Computed values

When ThOS (P4/nmm) is calculated with PBEsol, the lattice constant a is 3.939 Å and the lattice constant c is 6.706 Å. Measurements on it find a = 3.96, c = 6.73 Å (PbFCl type).

When hardystonite (Ca<sub>2</sub>ZnSi<sub>2</sub>O<sub>7</sub>) is calculated with HSE06+D3, the static dielectric constant is 10. When it is measured, the static permittivity is 11 (polycrystal, microwave measurement).

When BaV<sub>2</sub>O<sub>6</sub>·H<sub>2</sub>O (P2<sub>1</sub>2<sub>1</sub>2<sub>1</sub>, orthorhombic) is calculated with HSE06, the isotropic shear modulus is 16.4 GPa, the isotropic Young's modulus is 41.2 GPa, the isotropic Poisson's ratio is 0.257, the elastic constant C11 is 58.0 GPa, the elastic constant C12 is 23.9 GPa and the elastic constant C13 is 18.6 GPa.

We ran vdW-DF3-opt2 on monazite lanthanum phosphate and found that its isotropic shear modulus is 53.3 GPa, its isotropic Young's modulus is 139 GPa, its isotropic Poisson's ratio is 0.299, its elastic constant C11 is 249 GPa, its elastic constant C12 is 71.0 GPa and its elastic constant C13 is 67.8 GPa. In experiments on it, the shear modulus is 52 GPa (monazite), the Young's modulus is 133 GPa (monazite) and the Poisson's ratio is 0.28 (monazite).

We ran r2SCAN+D4 on AlB2-type tantalum diboride (P6/mmm, hexagonal) and found that its bulk modulus is 322 GPa. As measured, it has a bulk modulus of 336.3 GPa (AlB2-type hexagonal, powder, equation of state from high-pressure X-ray diffraction).

When GdCd<sub>4</sub>O(BO<sub>3</sub>)<sub>3</sub> (Cm, monoclinic) is calculated with r2SCAN+D3, the formation energy is -2.2 eV/atom.

We ran PBE0 on δ-NaAsSe<sub>2</sub> (geometry: r2SCAN-rVV10) and found that its calculated least direct gap is 2.31 eV. Experiment gives NaAsSe2 (Pc) a band gap of 1.75 eV (powder, optical absorption edge).

We ran LAK on rock-salt rubidium iodide and found that its bulk modulus is 14 GPa. Experiment gives RbI (Fm-3m) a bulk modulus of 10.6 GPa (rocksalt, 293 K).

We ran HSE06+D3 on NaMgF3 (Pnma) and found that its calculated band gap is 9.5 eV.

When TbN (Fm-3m) is calculated with PBE0, the lattice constant a is 4.923 Å. Measurements on it find a = 4.92 Å.

We ran r2SCAN on yttrium gallium garnet (Y<sub>3</sub>Ga<sub>5</sub>O<sub>12</sub>) (Ia-3d, cubic) and found that its volume is 12 Å³/atom. Experiment gives Y3Ga5O12 (Ia-3d) a volume of 11.55 Å³/atom (diffraction).

When Cr2GaC (P63/mmc) is calculated with PBE+D3, the bulk modulus is 186 GPa. In the lab, Cr2GaC (P63/mmc) shows a bulk modulus of 188 GPa (powder, synchrotron XRD in a diamond anvil cell to 50 GPa).